Computed values

r2SCAN predicts that the Zr-Rh compound Zr₄Rh (I4/m, No. 87) has a density of 7.49 g/cm³, an energy above competing phases of 19 meV/atom, a cohesive energy of 5.98 eV/atom and a states at Fermi level of 1.03 per eV per atom. r2SCAN+rVV10, with faces that a learned potential relaxed and DFT didn't gives the K-Ca-Bi compound KCaBi (Pnma, No. 62) a formation energy of a 5 nm particle, from slabs that a learned potential relaxed and DFT didn't of -0.732 eV per atom. r2SCAN predicts that Ca5Ni9Si4 (R-3m) has a density of 5.19 g/cm³, an energy above competing phases of 40 meV/atom, a cohesive energy of 4.40 eV/atom and a states at Fermi level of 0.33 per eV per atom. r2SCAN+rVV10 predicts that the rubidium copper mercury bromide Rb₂CuHgBr₆ (C2/c, No. 15) has an energy of formation of -1.07 eV per atom. PBE gives molybdenum diphosphide (MoP₂) (Cmc2₁, No. 36) a net moment of 0.00 μB per atom. r2SCAN predicts that Li₇N₂Cl (Cmcm, No. 63) has a volume of 11.0 Å³ per atom. HSE06 predicts that the thallium titanium fluoride TlTi₂F₇ (I4/mmm, No. 139) has a computed band gap of 3.54 eV. r2SCAN+D4 gives BiF5 (C2221) an energy of formation of -1.96 eV per atom. r2SCAN gives the chromium iron arsenide CrFeAs (F4̄3m, No. 216) a volume of 15.2 Å³ per atom. r2SCAN predicts that the lanthanum copper oxide LaCuO₃ (Im3̄, No. 204) has a largest atomic moment of 0.69 μB, a magnetisation of 0.00 T and a lead of parallel spins over the best other order of -62 meV per magnetic atom. optB86b-vdW gives NaReO4 (I41/amd) an energy of formation of -1.93 eV per atom. When NaReO4 (I41/a) is measured, the formation enthalpy is -1057 kJ/mol (evaluated thermochemical data). r2SCAN predicts that Fe5Be2P (Fmmm) has a net moment of 1.47 μB per atom. r2SCAN gives TaMo4Sb2 (I4/mmm) (no spin) a shear modulus of 46 GPa and a Young's modulus of 117 GPa. PBE predicts that GaTeI (P2₁/c, No. 14) has a density of 4.43 g/cm³, an energy above competing phases of -28 meV/atom and a cohesive energy of 2.55 eV/atom. In experiments on GaTeI (phase not stated), the density is 4.75 g/cm³. HSE06 gives KRaTeF (P4/nmm, No. 129) an energy of formation of -2.29 eV per atom. HSE06 predicts that the barium hafnium nitride BaHfN₂ (P4/nmm, No. 129) has a net moment of 0.00 μB per atom. r2SCAN gives the strontium niobium oxide SrNb₃O₆ (P6₃22, No. 182) (without spin polarization) an energy of formation of -2.85 eV per atom. HSE06 predicts that BaCdOS (Pnma, No. 62) has a computed band gap of 3.06 eV. r2SCAN+rVV10 predicts that Mn7O8 (Fm-3m) has an energy of formation of -1.97 eV per atom. r2SCAN gives the manganese iron chromium oxide MnFeCrO₄ (Imma, No. 74) a density of 5.08 g/cm³ and a cohesive energy of 5.32 eV/atom. r2SCAN+U gives the cobalt iron vanadium oxide Co₂Fe₃VO₈ (C2/m, No. 12) a density of 5.20 g/cm³ and an energy above competing phases of 5 meV/atom. r2SCAN gives Nb4TcSi3 (I4/mcm) a density of 7.43 g/cm³, an energy above competing phases of 29 meV/atom, a cohesive energy of 6.43 eV/atom and a states at Fermi level of 0.61 per eV per atom. HSEsol gives NbTeCl (Pnma, No. 62) a density of 5.70 g/cm³ and an energy above competing phases of 31 meV/atom. r2SCAN gives boron orthophosphate (BPO₄) (Cc, No. 9) a density of 2.72 g/cm³, an energy above competing phases of 11 meV/atom and a cohesive energy of 5.96 eV/atom. As measured, BPO4 (tetragonal, I-4) has a density of 2.807 g/cm³ (X-ray density, hydrothermally grown). r2SCAN gives the copper zinc oxide Cu₂ZnO₄ (I4₁/amd, No. 141) (without spin polarization) an energy of formation of -0.90 eV per atom. PBE gives V2IrB6 (P-6m2) a net moment of 0.00 μB per atom. r2SCAN predicts that ZnPt(CN)2 (I4/mmm) has an energy of formation of 0.22 eV per atom. PBE gives the nickel arsenide Ni₇As (Fm3̄m, No. 225) a bulk modulus of 187 GPa. r2SCAN+rVV10 predicts that K2SiP2 (Ibam) has an energy of formation of -0.61 eV per atom. PBEsol predicts that the titanium antimonide Ti₅Sb₃ (P6₃/mcm, No. 193) has a density of 6.83 g/cm³ and a states at Fermi level of 1.29 per eV per atom. the learned potential PET-MAD, at its own relaxed structure and not DFT's gives copper silver sulfide (AgCuS) (P1̄, No. 2) a volume by a learned potential of 16.25 Å³ per atom, a formation energy by a learned potential of -0.083 eV per atom and an energy above rivals by a learned potential of 100 meV per atom. Experimentally, AgCuS (Pmc21) has a volume of 17.58 Å³/atom (13 K, diffraction). r2SCAN+rVV10 predicts that SrCr2O4 (P21/m) has a shear modulus of 63 GPa and a Young's modulus of 163 GPa.